We ran DFT (PBE) on hollandite-type Ir4KO8 [I4/m] (ε_[001] = -1%, uniaxial) and found that its mean transverse strain is 0.347 %.

We ran SevenNet-l3i5 (machine-learned potential) on rhombohedral Sn2GeSiO6 [R3] (remark: without LO-TO splitting) and found that its highest zone-center phonon is 708 cm-1.

Measurements on unstrained NaAuTe (P63/mmc) find a = 4.567, c = 8.483 Å (diffraction). When hexagonal sodium gold telluride NaAuTe [P63/mmc] (ε_[0001] = -0.5%, uniaxial) is calculated with DFT (PBE), the lattice constant a is 4.702 Å, the lattice constant c is 8.643 Å, the density is 6.974 g/cm³, the mean distance to the nearest neighbour is 2.967 Å, the shortest distance from Au to its first shell of neighbours is 2.715 Å and the longest distance from Au to its first shell of neighbours is 2.715 Å.

When SnGe7 [Cm] (+2% biaxial strain in the (001) plane) is calculated with GFN1-xTB (tight binding), the density of states within about 0.2 eV of the Fermi level is 0.034 states/eV per atom, the energy relative to the unstrained cell is 6.812 meV/atom and the mean in-plane stress, positive in tension is 2.078 GPa.

Measurements on Cu2ZnSnS4 (I-4) find a formation enthalpy of -467.6 kJ/mol. We ran DFT (PBE) on kesterite-type CZTS and found that its formation energy is -0.46 eV/atom.

We ran PBE+U on rhombohedral manganese(II) sulfide (MnS) [R-3m] (-3.6% biaxial strain parallel to (0001)) and found that its magnetic moment is 0.00 μB/atom.

When In2GaN3 [P-3m1] (+1.5% biaxial strain in the (10-10) plane) is calculated with PET-OMAD-S (machine-learned potential) (remark: without LO-TO splitting), the highest zone-center phonon is 525 cm-1.

We ran PET-OMat-S (machine-learned potential) on trigonal ordered Ga0.75Al0.25N [P3m1] (ε_[0001] = -1%, uniaxial) and found that its energy relative to the unstrained cell is 1.283 meV/atom and its uniaxial stress, positive in tension is -3.487 GPa.

We ran HSE06@PBE on a sheet of BiSb5Se9 (+2.4% in-plane uniaxial strain perpendicular to the shortest lattice vector, other dimensions fixed) and found that its ionization potential is 5.71 eV.

When Sn2Re2S7Se [P3m1] (+1% biaxial strain in the (0001) plane) is calculated with PBE+D3(BJ), the density of states within about 0.4 eV of the Fermi level is 0.330 states/eV per atom, the energy relative to the unstrained cell is 2.769 meV/atom and the mean in-plane stress, positive in tension is 2.329 GPa.

When trigonal tantalum tin selenide TaSnSe4 [P-3m1] (+1.5% biaxial strain parallel to (0001)) is calculated with PBE+D3(BJ), the lattice constant a is 3.704 Å, the lattice constant c is 12.03 Å, the density is 7.149 g/cm³, the mean distance to the nearest neighbour is 2.669 Å, the shortest distance from Ta to its first shell of neighbours is 2.644 Å and the longest distance from Ta to its first shell of neighbours is 2.644 Å.

When YNbO4 (C2/c) is measured, the optical gap is 4.4 eV (at an unstated temperature, from Tauc plots of transmittance, on a single crystal). We ran PBE0@PBE on fergusonite YNbO4 [C2/c] and found that its computed smallest direct gap is 6.468 eV.

When trigonal titanium tantalum niobium carbide TiTaNbC3 [P-3m1] (P-3m1-type order, 33% pairs of dissimilar atoms) is calculated with DFT (PBEsol), the density is 9.314 g/cm³, the mean distance to the nearest neighbour is 2.189 Å, the lattice constant a is 3.113 Å and the lattice constant c is 15.20 Å.

Measurements on GaAlO3 (alloy, R-3c) find a band gap of 6.45 eV (film, XPS energy-loss onset). When monoclinic gallium aluminum oxide GaAlO3 [Cm] (-4.5% biaxial strain parallel to (001)) is calculated with GLLB-SC, the computed band gap is 6.20 eV.

When orthorhombic intermetallic Ir2NiCuAl4 [Cmmm] is calculated with DFT-LDA, the formation energy is -0.70 eV/atom.

We ran DFT (PBEsol) on rhombohedral ordered W0.8Mo0.2 [R-3m] (+2% biaxial strain parallel to (0001)) (remark: without LO-TO splitting) and found that its highest zone-center phonon is 240 cm-1.

In the lab, AgInS2 (R-3m) shows a volume of 19.76 Å³/atom (diffraction). When AgInS2 [P3m1] is calculated with PET-OMat-S (machine-learned potential), the volume is 25.5 Å³/atom.

We ran r2SCAN meta-GGA on orthorhombic titanium cobalt nickel silicide Ti3Co2Ni2Si5 [Pmm2] (+2% biaxial strain parallel to (001)) and found that its density of states within about 0.4 eV of the Fermi level is 0.417 states/eV per atom.

When hexagonal zirconium scandium indium carbide ZrScInC [P-6m2] (-1% biaxial strain parallel to (10-10)) is calculated with r2SCAN meta-GGA, the density of states within about 0.2 eV of the Fermi level is 0.539 states/eV per atom, the energy relative to the unstrained cell is 2.901 meV/atom and the mean in-plane stress, positive in tension is -2.470 GPa.

We ran DFT-LDA on tetragonal Zn4SSeTe2 [P-42m] and found that its volume is 23.6 Å³/atom.

We ran GFN1-xTB (tight binding) on monoclinic PbSi3C4 [Cm] and found that its elastic Debye temperature is 617.7 K.

We ran DFT (PBE) on hexagonal intermetallic AgIn [P-6m2] (+1.5% biaxial strain parallel to (0001)) and found that its density of states within about 0.2 eV of the Fermi level is 0.295 states/eV per atom, its mean Fermi velocity is 11.37 10⁵ m/s and its mean in-plane stress, positive in tension is 0.955 GPa.

We ran DFT (PBE) on orthorhombic Ga3In2P4As [Imm2] (+1.6% biaxial strain parallel to (010)) and found that its lattice constant a is 4.114 Å, its lattice constant b is 4.016 Å, its lattice constant c is 29.23 Å, its density is 4.386 g/cm³, its mean distance to the nearest neighbour is 2.478 Å and its shortest distance from In to its first shell of neighbours is 2.561 Å.

When tetragonal lanthanum lutetium aluminum oxide LaLuAl2O6 [I-42m] (ε_[110] = -2%, uniaxial) is calculated with DFT (PBE), the hole mass (harmonic mean over directions) is 1.061 m_e, the energy relative to the unstrained cell is 3.286 meV/atom and the uniaxial stress, positive in tension is -5.059 GPa.

We ran MACE-MPA-0 (machine-learned potential) on tetragonal ordered Mg0.5Zn0.5O [P-4m2] and found that its shear modulus (Hill average) is 43.73 GPa, its Young's modulus (Hill average) is 117.0 GPa, its elastic constant C11 is 206.8 GPa, its elastic constant C12 is 60.42 GPa, its elastic constant C13 is 105.5 GPa and its elastic constant C33 is 131.3 GPa.

We ran DFT (PBE) on monoclinic ZrSiN2O [Cc] (using the GeSiN2O cell parameters) and found that its electron effective mass is 1.67 m_e.

When tetragonal copper zinc oxide CuZnO2 [P-4m2] (+3% biaxial strain parallel to (001)) is calculated with DFT-LDA, the volume is 11.1 Å³/atom.

When orthorhombic ordered W0.75Mo0.25O3 [Pmm2] (+2.4% [010] uniaxial strain, lateral dimensions fixed) is calculated with PBE0@PBE, the computed smallest direct gap is 2.567 eV.

Measurements on unstrained CdF2 (fluorite, Fm-3m) find a bulk modulus of 100.56 GPa (295 K, isothermal, ultrasonic pulse). We ran DFT (PBEsol) on fluorite cadmium fluoride [Fm-3m] (using the CaF2 cell parameters) and found that its bulk modulus is 97 GPa.

We ran DFT (PBEsol) on rhombohedral cesium hexafluoroniobate (CsNbF6) [R-3] (ε_[0001] = -0.5%, uniaxial) and found that its static dielectric constant is 6.7.

We ran DFT-LDA on A15 V3Si [Pm-3n] (+1% biaxial strain in the (111) plane, other dimensions held) and found that its density of states within about 0.2 eV of the Fermi level is 1.569 states/eV per atom.

When RuRhGa2 [P4/mmm] is calculated with PW91, the computed band gap is 0.00 eV.